Crystal & System & expt. & Functional & Lattice constant a [Å] & Density [g/cm³] & Mean distance to the nearest neighbour [Å] & Shortest distance from Co to its first shell of neighbours [Å] & Longest distance from Co to its first shell of neighbours [Å] & Strain normal to the (111) plane [%] \\
\hline
half-Heusler titanium cobalt antimonide & (111) biaxial strain, ε = -2.4% & unstrained TiCoSb (C1b half-Heusler, F-43m): a = 5.883 Å (X-ray powder diffraction) & DFT-PBE & 5.839 & 7.638 & 2.502 & 2.494 & 2.627 & 2.127 \\